DFT results

| Crystal | Space group | System | Functional | Remark | Result | expt. |
|---|---|---|---|---|---|---|
| La2PbTiO6 | R-3 | (0001) in-plane biaxial strain of +3.6%, no out-of-plane cell relaxation | DFT (PBE) | - | mean electron mass 2.82 m_e | - |
| Sr2MnVO6 | Fm-3m | - | CHGNet 0.3.0 (machine-learned potential) | - | volume 11.9 Å³/atom | - |
| ordered Ba0.5Sr0.5ZrO3 | Pmm2 | biaxially strained by -1.5% in the (001) plane | LAK | - | mean electron mass 0.76 m_e | - |
| pyrite-type platinum dibismuthide | Pa-3 | - | WC | - | density of states within about 0.4 eV of the Fermi level 0.380 states/eV per atom | - |
| TiCo | R-3m | - | DFT (PBE) | - | density of states within about 0.2 eV of the Fermi level 1.072 states/eV per atom; mean Fermi velocity 3.567 10⁵ m/s; energy relative to the P-6m2 structure -55.54 meV/atom | - |
| SiSb2 | Pa-3 | - | PET-OMAD-S (machine-learned potential) | - | bulk modulus 61 GPa | - |
| ordered K0.5Na0.5H | P4/mmm | shear strain of +4.5% between the [110] and [001] directions | DFT (r2SCAN) | doubtful; without LO-TO splitting | top optical phonon 840 cm-1 | - |
| Co2Pd | P-3m1 | +1.5% uniaxial strain along [0001] | DFT (PBE) | - | density of states within about 0.2 eV of the Fermi level 0.898 states/eV per atom; mean Fermi velocity 3.646 10⁵ m/s; spin polarisation near the Fermi level -61.25 %; largest spin moment on one atom 1.805 μB; energy relative to the unstrained cell 2.396 meV/atom; uniaxial stress, positive in tension 4.249 GPa | - |
| Co4Cu | Cm | under uniaxial strain of -3% in the [100] direction | DFT (PBEsol) | - | lattice constant a 8.807 Å; lattice constant b 2.494 Å; lattice constant c 9.490 Å; density 9.542 g/cm³; mean distance to the nearest neighbour 2.392 Å; shortest distance from Cu to its first shell of neighbours 2.395 Å | - |
| CdS | P63mc | - | HSE06@PBE | - | calculated smallest direct gap 1.983 eV | CdS (sphalerite, F-43m): band gap = 2.4 eV |
| ordered Si0.5Ge0.5 | P-6m2 | under uniaxial strain of -1% in the [11-20] direction | rSCAN | - | calculated band gap 0.45 eV | Si0.5Ge0.5 (alloy, amorphous): optical gap = 1.45 eV (film, hydrogenated a-Si,Ge:H, about 50 at.% Ge, glow discharge, Tauc plot) |
| Mg2STe | P3m1 | - | DFT (LDA) | - | volume 27.4 Å³/atom | - |
| barium tritelluride (BaTe3) | P-42_1m | - | vdW-DF2 | - | calculated band gap 0.73 eV | - |
| manganese dioxide (MnO2) | P4_2nm | - | rSCAN | - | hole mass (harmonic mean over directions) 1.816 m_e; largest spin moment on one atom 2.727 μB | MnO2 (rutile, P42/mnm): ordered moment = 2.34 μB (for Mn, neutron scattering) |
| β1-trinickel silicide | - | - | DFT (PBE) | - | mean Fermi velocity 1.625 10⁵ m/s | - |
| rubidium auride (RbAu) | Pm-3m | same cell size and shape as CsAu | DFT (r2SCAN) | without LO-TO splitting | top optical phonon 52 cm-1 | - |
| Si5Ge3 | P-43m | -2.4% biaxial strain in the (111) plane | GFN1-xTB (tight binding) | - | volume 22.1 Å³/atom | - |
| HfSiO4 | P-6m2 | - | HSE06@PBE | - | calculated smallest direct gap 6.357 eV | - |
| Mg2SnGeO6 | R3 | +2% uniaxial strain along [11-20], other dimensions held | DFT (PBE) | - | mean distance to the nearest neighbour 1.986 Å; shortest distance from Ge to its first shell of neighbours 1.905 Å; longest distance from Ge to its first shell of neighbours 2.017 Å | - |
| Mo2SSe2Te | P3m1 | at 6 GPa | PET-OMAD-S+D3(BJ) (machine-learned potential) | - | lowest optical phonon at the zone centre (negative if imaginary) 47.69 cm⁻¹ | - |
| NbSSe | P-6m2 | under uniaxial strain of -3% in the [0001] direction | PBE+D3(BJ) | - | mean transverse strain 0.229 % | - |
| Sn5Zn2O7 | C2/m | - | DFT (r2SCAN) | - | mean electron mass 0.34 m_e | - |
| In2Ag3Sn2 | C2/m | - | DFT (PBE) | - | mean distance from the Ag site to its 6 nearest neighbours 2.973 Å | - |
| YGa2Al3N6 | P3m1 | - | DFT (r2SCAN) | - | hole mass (harmonic mean over directions) 0.858 m_e | - |
| In2GeSiO7 | Cm | biaxially strained by +2.4% in the (001) plane | DFT (PBEsol) | - | lattice constant a 6.759 Å; lattice constant b 8.980 Å; lattice constant c 4.750 Å; density 5.236 g/cm³; mean distance to the nearest neighbour 1.768 Å; shortest distance from O to its first shell of neighbours 1.621 Å | - |
| Mg2TiZrO6 | R3 | - | MACE-MPA-0 (machine-learned potential) | - | bulk modulus 146 GPa | - |
| Sr2GaNbO6 | P4/mmm | - | AM05 | - | calculated band gap 0.71 eV | Sr2GaNbO6 (I4/m): band gap = 3.8 eV (powder, diffuse reflectance) |
| wurtzite GaAs | P63mc | -0.75% uniaxial strain along [0001] | DFT (PBEsol) | - | volume 22.9 Å³/atom | unstrained GaAs (F-43m): volume = 22.59 Å³/atom (diffraction) |
| antimony oxysulfide (Sb2OS2) | - | ultrathin sheet, uniaxial ΔL/L_0 = +1.2% along the in-plane direction orthogonal to a shortest lattice vector | DFT (r2SCAN) | - | energy relative to the unstrained cell 0.360 meV/atom; uniaxial stress, positive in tension 0.283 N/m | - |
| W2MoN3 | P-6m2 | - | DFT (r2SCAN) | - | bulk modulus 373 GPa | - |
| NbAsI | Cm | - | DFT (PBE) | - | lattice constant a 19.54 Å; lattice constant b 3.602 Å; lattice constant c 6.603 Å; density 6.321 g/cm³; mean distance to the nearest neighbour 2.626 Å; β of the conventional cell 90.17 ° | - |
| CuAu-ordered In0.5Ga0.5P | P-4m2 | biaxially strained by -1.5% in the (001) plane | DFT (PBE) | - | volume 23.2 Å³/atom | - |